Computed values

SnZnTe2, sheet by GGA-PBE (remark: doubtful) => electron effective mass 0.33 m_e
CdZnCl4, two-dimensional structure by PBEsol+D3(BJ) => electron effective mass 0.46 m_e
LiMg6GaO8 (P4/mmm, tetragonal), uniaxially strained by -1% along [110] by vdW-DF-cx => electron effective mass 0.43 m_e
SiGeP2O (P2_1, monoclinic), +0.5% equibiaxial strain in (010) by r²SCAN => electron effective mass 0.44 m_e
W2Mo2S7Se (Cm, monoclinic) by PBE+D3(BJ) (remark: doubtful) => electron effective mass 0.54 m_e
Ga2CS (R3m, rhombohedral), under uniaxial strain of +2% in the [0001] direction, other dimensions fixed by GGA-PBE => electron effective mass 0.34 m_e
CdMg5S3Te3 (P3m1, trigonal) by LDA => electron effective mass 0.18 m_e
wurtzite MgO, +2% equibiaxial strain in (11-20) by GGA-PBEsol => electron effective mass 0.33 m_e
Li2TaNbO6 (R3, rhombohedral) by AM05 => electron effective mass 1.22 m_e
TiCoBi (F-43m, cubic) by GGA-PBEsol => electron effective mass 2.04 m_e
SnSi4C5 (Imm2), +1% biaxial strain in the (001) plane, other dimensions held by LDA (remark: doubtful) => electron effective mass 0.30 m_e
SrTiO3 (P6_3/mmc, hexagonal), ε_biax = +3.6% in the (0001) plane, all other strains zero by GGA-PBE => electron effective mass 0.67 m_e [observed: SrTiO3 (Pm-3m): electron mass 1.8 mₑ (roughly, a density-of-states mass, at light doping, below 9 K, from the electronic specific heat, on Nb-doped single crystals)]
Ba2ZnTeO6 (Fm-3m, cubic), -1% equibiaxial strain in (001) by BLYP => electron effective mass 0.20 m_e
MgCd2ZnS4 (P3m1, trigonal) by revPBE => electron effective mass 0.18 m_e
HfPtS4 (P2/m, monoclinic) by r2SCAN+D3(BJ) => electron effective mass 0.45 m_e
Cd2Zn4S3Te3 (Cm) by r²SCAN => electron effective mass 0.14 m_e
TiSnS4 (P-3m1) by PBE+D3(BJ) (remark: doubtful: the gap is so narrow that the bands may be inverted) => electron effective mass 0.66 m_e
β-TaNO (P2_1/c, monoclinic), uniaxially strained by +2% along [100] by GGA-PBE => electron effective mass 1.04 m_e
CaCN2 (R-3m, rhombohedral) by GGA-PBEsol => electron effective mass 0.60 m_e
AgAu3O2 (R-3m) by GGA-PBEsol => electron effective mass 0.73 m_e
Ga3P2As (Cc, monoclinic), -3% equibiaxial strain in (001) by GGA-PBEsol (remark: doubtful) => electron effective mass 0.35 m_e
YSi2NbO8 (I-4m2, tetragonal) by GGA-PBE (remark: doubtful) => electron effective mass 2.32 m_e
SnS, two-dimensional structure by GLLB-SC (remark: doubtful) => electron effective mass 0.17 m_e
MgZnO2 (P3m1), -1.5% biaxial strain in the (0001) plane by GGA-PBEsol => electron effective mass 0.26 m_e
NaBiO2 (P4mm, tetragonal) by GGA-PBEsol => electron effective mass 0.34 m_e
ScPb2NbO6 (Pmm2) by TPSS (remark: doubtful) => electron effective mass 0.95 m_e
PbSe (Cmcm) by r²SCAN => electron effective mass 0.15 m_e [observed: PbSe (NaCl type, Fm-3m): electron mass 0.3 m_e (300 K, density-of-states)]
MgHgSeTe (Pmm2, orthorhombic) by r²SCAN => electron effective mass 0.10 m_e
CsPbBr3 (Pm-3m, cubic), lattice fixed to that of CsHgBr3 by LAK => electron effective mass 0.19 m_e
Sc2TaVO8 (I-4, tetragonal), -2% equibiaxial strain in (001) by r²SCAN => electron effective mass 3.38 m_e
LaAlO3 (Imma, orthorhombic), +1.2% equibiaxial strain in (001) by r2SCAN+D4 => electron effective mass 0.62 m_e
moissanite-6H (SiC), ε_biax = +1.5% in the (0001) plane, all other strains zero by PBEsol+D3(BJ) => electron effective mass 0.41 m_e [observed: unstrained SiC (6H, P63mc): electron mass 0.69 m_e]